Within r2SCAN+D3(BJ), 4H-NbSe2 is found to have a lattice constant a of 3.461 Å and a lattice constant c of 25.26 Å. Measurements on it find a = 3.44, c = 25.24 Å (4-layer polytype, refined powder X-ray diffraction). MgCdSi2P4 (I-4) was studied in r²SCAN, where its lattice constant a equals 5.700 Å and its lattice constant c equals 10.34 Å.